Simulation summary

Al3Ag2La (space group P6/mmm, No. 191); MACE-MPA-0 (machine-learned potential); min. optical phonon freq. at Γ (imag. as negative): 79.44 cm^-1
AlPS4 (space group I-4); DFT (LDA); volume per atom: 20.7 Å³ per atom; vs experimental value: AlPS4 (P222): volume 23.99 Å³/atom (diffraction)